| compound | symmetry | case | method | remark | result | expt. |
|---|---|---|---|---|---|---|
| Tl3SrInTe3 (thallium strontium indium telluride) | Fmm2 | - | HSE06 | - | computed E<sub>gap</sub> 0.3 eV | - |
| intermetallic TbNi2Ga | Pmma | - | PBE | 4f moments left out | net magnetization 0.0 Bohr magnetons per atom | - |
| LiCrF<sub>4</sub> | P2/c | - | r²SCAN+U | - | net magnetization 0.5 Bohr magnetons per atom | - |
| LiRhBe | P4/nmm | - | r2SCAN | - | formation energy per atom -0.3 eV atom⁻¹ | - |
| KCoFe<sub>3</sub>O<sub>7</sub> | P3 | - | r²SCAN+U | - | net magnetization 0.0 Bohr magnetons per atom | - |
| strontium iodide (SrI<sub>2</sub>) | Pnma | - | PBE | - | net magnetization 0.0 Bohr magnetons per atom | - |
| CrTiF5 (chromium titanium fluoride) | C2/c | - | r²SCAN+rVV10 | - | mean atomic volume 13 A^3/atom | - |
| MgIr5B4 | Cmmm | - | r2SCAN | - | formation energy per atom -0.2 eV atom⁻¹ | - |
| CuF3 | I4/mcm | - | r2SCAN | - | net magnetization 0.0 Bohr magnetons per atom | - |
| PbOs<sub>2</sub>O<sub>6</sub> | P-1 | - | r2SCAN | - | maximum on-site magnetic moment 0.99 Bohr magnetons; saturation magnetic polarisation J<sub>s</sub> 0.00 T | - |
| RbNaCu6S4 | Cmcm | - | r2SCAN | - | r2SCAN high-frequency relative permittivity 7.60 | - |
| (PHF2)(HPOF2) | P-1 | - | r²SCAN+rVV10 | - | formation energy per atom -1.8 eV atom⁻¹ | - |
| Ca2MnWO6 (calcium manganese tungsten oxide) | P21/c | - | HSE06 | - | formation energy per atom -2.6 eV atom⁻¹ | - |
| Gd<sub>2</sub>CF<sub>2</sub> | P-3m1 | - | r2SCAN | - | maximum on-site magnetic moment 6.92 Bohr magnetons; saturation magnetic polarisation J<sub>s</sub> 0.00 T; energy of the lowest non-ferromagnetic order relative to the ferromagnetic state -4 meV per magnetic atom | - |
| Sr<sub>2</sub>Ni<sub>3</sub>Te<sub>2</sub>O<sub>12</sub> | C2 | - | r2SCAN | - | computed E<sub>gap</sub> 0.0 eV | - |
| Na<sub>3</sub>TiF<sub>6</sub> | P2<sub>1</sub>/c | - | r²SCAN+U | - | current spin polarization along the optimal direction 0.0 %; maximum altermagnetic spin splitting 0.00 eV; mean altermagnetic band splitting 0.000 eV; energy by which the lowest altermagnetic ordering is favored over its best non-AM competitor 0.0 meV per magnetic atom | - |
| BaNi(CO<sub>3</sub>)<sub>2</sub> | P-31c | - | r2SCAN | - | net magnetization 0.0 Bohr magnetons per atom | - |
| dolomite-type MnSn(BO<sub>3</sub>)<sub>2</sub> | - | - | PBE+U | - | net magnetization 0.0 Bohr magnetons per atom | saturation moment per atom = 0.502 μB (powder, in a saturating field, 1.8 K, saturation magnetization in fields up to 14 T) |
| La<sub>2</sub>CuAuSe<sub>4</sub> | Pma2 | - | HSE06 | - | computed minimum direct band gap 1.72 eV | - |
| CaWMoO7 (calcium tungsten molybdenum oxide) | P1 | - | HSE06 | - | computed minimum direct band gap 3.17 eV | - |
| Li<sub>4</sub>Os<sub>2</sub>O<sub>7</sub> | P-1 | - | r2SCAN | - | mean atomic volume 10 A^3/atom | - |
| lithium lutetium silicate (LiLuSiO<sub>4</sub>) | Pbcn | - | an optimally tuned hybrid with spin-orbit coupling | - | computed E<sub>gap</sub> 8.5 eV | - |
| Gd<sub>3</sub>NiSi<sub>2</sub> | Pnma | - | r2SCAN | the magnetic order is undecided | maximum on-site magnetic moment 7.16 Bohr magnetons; saturation magnetic polarisation J<sub>s</sub> 1.93 T; magnitude of the spin polarization at the Fermi level 49 % | net moment = 3.6 μB/atom (by magnetisation measurements, on an annealed sample) |
| Ba2SbI | Fm-3m | - | r²SCAN+rVV10 | - | computed E<sub>gap</sub> 1.1 eV | - |
| Cd2InTaO6 | P21/c | - | an optimally tuned hybrid with spin-orbit coupling | - | computed E<sub>gap</sub> 4.2 eV | - |
| Tl<sub>3</sub>SbTe<sub>3</sub> | R3m | - | HSE06 | - | computed E<sub>gap</sub> 0.8 eV | - |
| K<sub>3</sub>OI | Pm-3m | - | r²SCAN+rVV10 | - | formation energy per atom -1.4 eV atom⁻¹ | - |
| Na<sub>2</sub>BaTiSe<sub>4</sub> | Fddd | no spin | PBE | - | computed minimum direct band gap 1.65 eV | - |
| NaEuTi<sub>2</sub>O<sub>6</sub> | Cm | - | PBEsol | - | energy to promote an f electron to empty band states (Hubbard-I limit) 8.0 eV | - |
| Lu<sub>2</sub>O<sub>2</sub>Te | P-3m1 | - | r2SCAN | - | formation energy per atom -3.1 eV atom⁻¹ | - |
| Na<sub>2</sub>MnN | P4/nmm | - | r2SCAN | - | maximum on-site magnetic moment 3.02 Bohr magnetons; saturation magnetic polarisation J<sub>s</sub> 0.00 T; magnitude of the spin polarization at the Fermi level 0.0 %; energy of the lowest non-ferromagnetic order relative to the ferromagnetic state -213 meV per magnetic atom | - |
| Rb2Be2PtSe4 | Cmc21 | no spin | r²SCAN+rVV10 | - | formation energy per atom -1.0 eV atom⁻¹ | - |